First-principles data

* Mg$_{4}$N$_{6}$NbP (Cm, No. 8): rVV10 (remark: doubtful) electron effective mass m* 0.98 m_e
* AgCuF$_{6}$ (P312, No. 149), +3.6% [11-20]/[1-100] shear strain: PET-OMat-S (machine-learned potential) lowest zone-center optical phonon frequency (negative if imaginary) 126.4 1/cm
* tetragonal GeO$_{2}$, +4.5% [001]/[110] shear strain: PET-OMat-S+D3(BJ) (machine-learned potential) lowest zone-center optical phonon frequency (negative if imaginary) 110.4 1/cm
* CaMgS$_{3}$Sr (C2/c, No. 15): r2SCAN+SOC orientationally averaged effective hole mass (harmonic average) 0.585 m_e
* AgScMnCl6 (P312): PBEsol (remark: without LO-TO splitting) highest-frequency Γ mode without LO–TO splitting 294 1/cm
* B$_{4}$VZr$_{2}$ (Immm, No. 71): optB88-vdW D(E) averaged from about 0.2 eV below to about 0.2 eV above E$_{F}$ 0.439 states/eV per atom
* AlGaHgS$_{2}$SeTe (P1, No. 1): optB86b-vdW orientationally averaged effective hole mass (harmonic average) 0.346 m_e
* CoCu (Amm2, No. 38): PBEsol formation energy per atom 0.16 eV/atom
* τ-AlMn, +0.5% [100] uniaxial strain: BEEF-vdW atomic volume 13.3 Å³/atom
* Rb4SSe (P4/mmm), +1% biaxial strain in the (001) plane: PBEsol atomic volume 40.3 Å³/atom
* CaPt$_{3}$Zr$_{2}$ (P4/mmm, No. 123): MACE-MPA-0 (machine-learned potential) formation energy per atom -0.97 eV/atom
* Rb2KTlI4 (P2/m, no. 10): HLE16 mean electronic dielectric constant ε$_{∞}$ 2.544, long-wavelength refractive index n$_{∞}$ averaged over polarisation directions 1.595
* SnGeSi6 (P-42m), +1.2% biaxial strain in the (001) plane: r2SCAN atomic volume 22.4 Å³/atom
* Au5Sn (R32): HISS (remark: without LO-TO splitting) highest-frequency Γ mode without LO–TO splitting 133 1/cm
* L12 Pd$_{3}$Sn (Pm-3m, No. 221), ε$_{biax}$ = +0.75% in the (111) plane: HSE06 calculated energy gap 0.00 eV
* Ba2N2Br (C2/c), -2.4% uniaxial strain along [100]: r2SCAN atomic volume 24.9 Å³/atom
* InPd$_{3}$ (Pm-3m, No. 221), -0.8% [110] uniaxial strain: HSE06 D(E) averaged from about 0.2 eV below to about 0.2 eV above E$_{F}$ 0.475 states/eV per atom, average Fermi velocity 5.373 10⁵ m/s, E$_{strained}$ − E$_{unstrained}$ 0.291 meV/atom, applied uniaxial stress (σ > 0 for tension) -0.745 GPa
* FePdScZr (I4/mmm, No. 139): PET-OMat-S (machine-learned potential) atomic volume 16.9 Å³/atom
* YLuBiO2 (I4mm): MACE-MPA-0 (machine-learned potential) atomic volume 19.8 Å³/atom
* hexagonal diamond Si (P6$_{3}$/mmc, No. 194), ε$_{biax}$ = -2% in the (11-20) plane: QSGW calculated energy gap 0.53 eV [expt.: unstrained Si (4-layer polytype, P63/mmc): band gap 1.2 eV (optical transmission)]
* Al3B2P3As2 (R3m): PBEsol lowest zone-center optical phonon frequency (negative if imaginary) 61.06 1/cm
* Al$_{3}$BN$_{3}$Sb (P3m1, No. 156): r2SCAN+SOC D(E) averaged from about 0.2 eV below to about 0.2 eV above E$_{F}$ 0.119 states/eV per atom
* AgAuBr$_{2}$Cl$_{2}$ (P-1, No. 2), ε$_{biax}$ = -3% in the (001) plane: HSE03 calculated energy gap 1.18 eV
* Ge$_{7}$Si$_{3}$Sn$_{2}$ (P3m1, No. 156): PET-OMat-S (machine-learned potential) lowest zone-center optical phonon frequency (negative if imaginary) 34.82 1/cm
* YLiAu4 (R3m), on the lattice of YPdAu4: WC D(E) averaged from about 0.2 eV below to about 0.2 eV above E$_{F}$ 0.430 states/eV per atom
* YSc2N (R-3m): PBEsol elastic modulus C$_{13}$ 27.87 GPa, elastic modulus C$_{33}$ 134.7 GPa, elastic modulus C$_{44}$ 20.51 GPa, Drude plasma energy ħω_p averaged over directions 2.512 eV, intraband plasma energy for polarisation parallel to the basal plane 2.653 eV, unscreened plasma frequency along c 2.204 eV
* Ga$_{2}$InN$_{6}$Y$_{3}$ (C2/m, No. 12): TM formation energy per atom -0.85 eV/atom
* AsGaIn$_{5}$P$_{5}$ (P3m1, No. 156): r2SCAN+SOC atomic volume 25.3 Å³/atom
* ordered In$_{0.8}$Ga$_{0.2}$N (R3m, No. 160): rVV10 (remark: doubtful: it includes the strain energy of another functional's geometry) formation energy per atom -0.02 eV/atom
* PdSn$_{2}$ (Fm-3m, No. 225), +3% [001] uniaxial strain: PET-OMAD-S (machine-learned potential) E$_{strained}$ − E$_{unstrained}$ 3.548 meV/atom, applied uniaxial stress (σ > 0 for tension) 1.720 GPa
* WC-type TeZr, ε$_{biax}$ = +1.6% in the (10-10) plane: PBEsol D(E) averaged from about 0.2 eV below to about 0.2 eV above E$_{F}$ 0.131 states/eV per atom, E$_{strained}$ − E$_{unstrained}$ 6.780 meV/atom, mean in-plane stress (negative in compression) 2.957 GPa, average Fermi velocity 2.715 10⁵ m/s
* CdInKMgS$_{2}$Se$_{2}$ (C2, No. 5): PBEsol formation energy per atom -0.86 eV/atom